According to PBEsol, Cu2HgTiS4 (I-42m) has a theoretical density of 5.321 g/cc, an average nearest-neighbour interatomic distance of 2.308 Å, a lattice parameter along the a axis of 5.425 Å, a c of 10.68 Å and a mean distance between the titanium site and the 4 closest atoms of 2.286 Å.
At the r2SCAN level, wurtzite zinc telluride (P6_3mc, no. 186) shows a V/N of 28.3 Å³/atom. In the lab, it shows a volume of 27.59 Å³/atom (diffraction).
At the PBEsol level, Cs4Au6S5 (P31m) shows a V/N of 32.0 Å³/atom. Experimentally, Cs4Au6S5 (P31m) has a volume of 32.04 Å³/atom (diffraction).
At the PBE0@PBE level, WMoS2Se2 (Cm, no. 8) (under biaxial strain of +1% in the (100) plane) shows a computed band gap of 1.77 eV. In the lab, WMoS2Se2 (alloy, P63/mmc) shows an optical gap of 1.74 eV (nanostructure, UV-Vis absorbance).
At the PBE level, Sc2InGaN4 (Pmm2, no. 25) shows an average electron effective mass of 0.45 mₑ.
According to PBEsol, TaWCo3Cu (R3m, no. 160) has a DOS within ~0.2 eV of E_F of 1.294 states/eV per atom.
At the LDA level, Al5P2As2Sb (R3m, no. 160) shows a formation energy of -0.45 eV atom⁻¹.
At the PET-OMat-S (machine-learned potential) level, Ba2SrCaTi4O12 (I4/mmm, no. 139) (under biaxial strain of -2% in the (110) plane) shows a total energy per atom referenced to zero strain of 10.41 meV per atom and an average in-plane stress (σ_xx + σ_yy)/2 (tensile > 0) of -6.894 GPa.
At the PBEsol level, LiAg2CuSe2 (P-6m2, no. 187) shows a formation energy of -0.26 eV atom⁻¹.
According to PBEsol, CuNiSn (I4/mmm, no. 139) has a formation energy of -0.08 eV atom⁻¹.
According to r2SCAN, ScF3 (scandium fluoride) (Pm-3m, no. 221) has a computed band gap of 6.98 eV.
At the PBE level, Fe2PBr (R-3m) (at 6 GPa) shows a magnetic moment per atom of 0.50 μB per atom.
According to SevenNet-l3i5 (machine-learned potential), Ba2TiSnO6 (P4/mmm, no. 123) ((001) biaxial strain, ε_∥ = -3%, ε_⊥ = 0) has a total energy per atom referenced to zero strain of 31.52 meV per atom and an average in-plane stress (σ_xx + σ_yy)/2 (tensile > 0) of -13.16 GPa.
At the PBE level, rutile tungsten dioxide shows a V/N of 11.3 Å³/atom. Experiment gives WO2 (P21/c) a volume of 11.09 Å³/atom (diffraction).
According to r2SCAN, MgSc2N2F2 (F-43m, no. 216) has a formation energy of -2.49 eV atom⁻¹.
At the LDA level, Cu2OSe (P3m1, no. 156) shows a V/N of 14.2 Å³/atom.
According to WC, a nanosheet of WS2 (tungsten disulfide) (uniaxial ε = +1.5% along the shortest lattice translation) has an ionization potential (IP) of 5.77 eV.
At the PBE+D3(BJ) level, AuGaSSe (P3m1, no. 156) shows a DOS within ~0.2 eV of E_F of 0.202 states/eV per atom and a Fermi velocity averaged over the Fermi surface of 3.180 10⁵ m/s.
At the PBEsol level, SiMoO5 (Amm2, no. 38) shows a lowest optical-branch frequency at the BZ center (negative for an imaginary mode) of 114.7 cm⁻¹.
At the HSE06@PBE level, MoSe2 (molybdenum diselenide) (R3m, no. 160) (with the lattice vectors of MoS2) shows a computed band gap of 0.90 eV. In the lab, MoSe2 (R3m) shows an optical gap of 1.54 eV (nanostructure, 1 layer, photoluminescence).
According to PBE, a sheet of Mo3S5Te has an average nearest-neighbour interatomic distance of 2.369 Å, a thickness excluding van der Waals radii of 3.228 Å, a lattice parameter along the a axis of 5.729 Å and a mean distance between the molybdenum site and the 5 closest atoms of 2.441 Å.
At the PBEsol level, PbSiF6 (R-3) (+1% biaxial strain in the (10-10) plane, other dimensions held) shows a computed band gap of 5.60 eV.
At the HSE06@PBE level, InGaAl2Se6 (R3, no. 146) (applied [0001]–[1-100] shear of +2.25%) shows a computed band gap of 0.97 eV.
According to PET-OMat-S (machine-learned potential), PtIr2NiSi4 (Pm, no. 6) has a Hill-averaged shear modulus G_H of 82.48 GPa and a Young's modulus (Voigt–Reuss–Hill average) of 215.9 GPa.
According to PBE+D3(BJ), 1T-hafnium diselenide (P-3m1, no. 164) (under biaxial strain of -0.8% in the (0001) plane) has a perpendicular strain ε_⊥ along the (0001) normal of 0.302 %.
At the PBEsol level, Co3Rh (P-6m2) shows a Fermi velocity averaged over the Fermi surface of 2.979 10⁵ m/s, a largest atomic spin magnetic moment of 1.718 μB, a directionally averaged bare plasma frequency of 5.933 eV, an ab-plane unscreened plasma frequency of 6.270 eV, an unscreened plasma frequency along c of 5.193 eV and an orientation-averaged ρλ product of 6.645 10⁻¹⁶ Ω m².
According to PBEsol, PbHgSSe (R3m, no. 160) has a V/N of 31.2 Å³/atom.
At the LDA level, Hf2ZrTiO8 (P-42m, no. 111) (under biaxial strain of -1% in the (001) plane) shows a V/N of 10.2 Å³/atom.
At the MACE-MPA-0 (machine-learned potential) level, FeCo6Pt7 (P4/mmm, no. 123) shows a lowest optical-branch frequency at the BZ center (negative for an imaginary mode) of 35.66 cm⁻¹.
According to vdW-DF-C09, Ca3LaTaAl3O12 (Amm2, no. 38) has a V/N of 11.1 Å³/atom.
At the PBEsol level, VOS (Pmn21) shows a theoretical density of 4.177 g/cc, an average nearest-neighbour interatomic distance of 1.970 Å, a lattice parameter along the a axis of 2.951 Å, a b of 5.373 Å, a c of 4.965 Å and a mean distance between the vanadium site and the 6 closest atoms of 2.142 Å.
According to r²SCAN+rVV10, Hf2S3Se (P3m1, no. 156) has a computed E_g (direct) of 1.688 eV.